Calculated properties

MgNiTh2N4 (Pmm2), +3% shear strain between [001] and [100]
functional: HSE12s
remark: doubtful
computed minimum vertical band gap: 1.757 eV

TiNb$_{2}$CN$_{2}$ (I4/mmm)
functional: PET-OMat-S (machine-learned potential)
average volume per atom: 10.9 Å³/atom

Heusler GaCo$_{2}$Fe, +1.6% isotropic strain within the (001) plane
functional: PET-OMat-S (machine-learned potential)
average volume per atom: 11.8 Å³/atom
measured: unstrained GaCo2Fe (Fm-3m): volume 11.80 Å³/atom (diffraction)

PdAl5 (I4/mcm)
functional: HSE
computed E$_{g}$: 0.00 eV

NiAs-type AlP (P63/mmc)
functional: PET-OMat-S (machine-learned potential)
remark: without LO-TO splitting
top zone-centre optical mode: 396 cm-1

SO2 (Aea2)
functional: HSE06+D3(BJ)
computed E$_{g}$: 4.33 eV

RhPt$_{2}$ (P$\bar{3}$m1)
functional: MS0
DOS near E$_{F}$ (about ±0.2 eV): 1.612 states/eV per atom
mean Fermi velocity ⟨v$_{F}$⟩: 4.045 10⁵ m/s

GaIn$_{5}$P$_{6}$ (P3m1)
functional: GGA-PBEsol
transverse sound velocity v$_{t}$ of the polycrystalline aggregate: 2.681 km s⁻¹
Θ$_{D}$ (elastic): 306.6 K

ZnPtZr$_{4}$ (Cmmm)
functional: PET-OMAD-S (machine-learned potential)
average volume per atom: 19.6 Å³/atom

TaTiSb (I4/mmm)
functional: GGA-PBEsol
computed E$_{g}$: 0.00 eV

Ti$_{2}$SnCaO$_{6}$ (Amm2)
functional: GGA-PBEsol
formation energy per atom: -2.84 eV atom⁻¹

Sc$_{4}$La (I4/mmm)
functional: PET-OMat-S (machine-learned potential)
shear modulus (VRH average): 20.71 GPa
polycrystalline Young's modulus (Hill): 53.37 GPa
ω$_{max}$(Γ) of the simulation cell: 187.0 cm-1
ν$_{H}$: 0.289
polycrystalline longitudinal sound velocity: 4.219 km s⁻¹
transverse sound velocity v$_{t}$ of the polycrystalline aggregate: 2.300 km s⁻¹

Al$_{3}$InP$_{4}$ (P3m1), shear strain of +6.75% between the [0001] and [1$\bar{1}$00] directions
functional: r²SCAN
frequency of the lowest Γ-point optical mode (negative values denote imaginary frequencies): 59.54 cm-1
relative permittivity ε$_{r}$ (electronic contribution, averaged over directions): 7.866
directionally averaged long-wavelength refractive index: 2.805

AuCs$_{3}$C$_{4}$N$_{4}$ (R3c)
functional: GGA-PBEsol
formation energy per atom: -0.15 eV atom⁻¹

GaMg$_{3}$N$_{3}$ (P4/mmm)
functional: SevenNet-0 (machine-learned potential)
frequency of the lowest Γ-point optical mode (negative values denote imaginary frequencies): 98.72 cm-1

NiRhSrBaO$_{6}$ (F$\bar{4}$3m)
functional: PET-OMat-S (machine-learned potential)
frequency of the lowest Γ-point optical mode (negative values denote imaginary frequencies): -88.74 cm-1

V$_{2}$Se$_{3}$Te (P$\bar{6}$m2)
functional: GGA-PBEsol
remark: doubtful: it includes the strain energy of another functional's geometry
formation energy per atom: -0.60 eV atom⁻¹

In2Ga2AlAs5 (R3m)
functional: PET-OMat-S (machine-learned potential)
frequency of the lowest Γ-point optical mode (negative values denote imaginary frequencies): 33.62 cm-1

In7N3As3Sb (Imm2), -0.8% uniaxial strain along [001]
functional: rMS-RPBEl
DOS near E$_{F}$ (about ±0.4 eV): 0.143 states/eV per atom

HfSrN$_{2}$ (R$\bar{3}$m), using the CaHfN$_{2}$ cell parameters
functional: GLLB-SC
computed minimum vertical band gap: 1.934 eV

strontium disilicide (P6$_{3}$/mmc)
functional: r²SCAN
average volume per atom: 23.2 Å³/atom
measured: SrSi2 (P4132): volume 23.26 Å³/atom (diffraction)

V$_{2}$ScLuO$_{8}$ (I$\bar{4}$)
functional: r²SCAN+D3(BJ)-ATM
remark: doubtful
conduction-band effective mass: 2.88 m0

zirconium disulfide (R$\bar{3}$m)
functional: PET-OMAD-S+D3(BJ) (machine-learned potential)
average volume per atom: 20.9 Å³/atom

IrRb$_{4}$O$_{4}$ (C2/m), using the Cs$_{4}$IrO$_{4}$ cell parameters
functional: r²SCAN
remark: without LO-TO splitting
top zone-centre optical mode: 676 cm-1

Au$_{2}$K$_{6}$SeS$_{3}$ (R3)
functional: PET-OMAD-S (machine-learned potential)
shear modulus (VRH average): 9.02 GPa
polycrystalline Young's modulus (Hill): 23.55 GPa
ω$_{max}$(Γ) of the simulation cell: 344.3 cm-1
enthalpy of mixing ΔH$_{mix}$ from the R$\bar{3}$c end members K$_{3}$AuSe$_{2}$ and K$_{3}$AuS$_{2}$: 1.239 meV atom⁻¹
ν$_{H}$: 0.305
polycrystalline longitudinal sound velocity: 3.025 km s⁻¹

W6AlSi (Pm-3)
functional: HSE
computed E$_{g}$: 0.00 eV

AlGa$_{2}$InP$_{4}$ (I$\bar{4}$)
functional: r²SCAN
theoretical density: 3.905 g cm⁻³
mean nearest-neighbour (NN) spacing: 2.386 Å
lattice parameter a: 5.572 Å
length of lattice vector c: 11.10 Å
average of the 4 shortest interatomic distances from the P site: 2.412 Å

CdMgSe$_{2}$ (P$\bar{4}$m2), (001) in-plane biaxial strain of -3.6%, no out-of-plane cell relaxation
functional: HSEsol
computed minimum vertical band gap: 2.538 eV

cubic double perovskite strontium aluminum niobate
functional: r²SCAN+D3(BJ)-ATM
remark: without LO-TO splitting
top zone-centre optical mode: 856 cm-1

Si$_{3}$C (P3m1), at 20 GPa
functional: GAM
basal-plane ρλ: 7.230 10⁻¹⁶ Ω m²
ρλ along the c-axis: 8.034 10⁻¹⁶ Ω m²

Sn$_{2}$ZnMgAs$_{4}$ (I$\bar{4}$), +2% isotropic strain within the (100) plane
functional: HSE
average volume per atom: 27.0 Å³/atom

WMo$_{3}$O$_{12}$ (Cm), -2.4% isotropic strain within the (001) plane
functional: HSE
computed minimum vertical band gap: 1.857 eV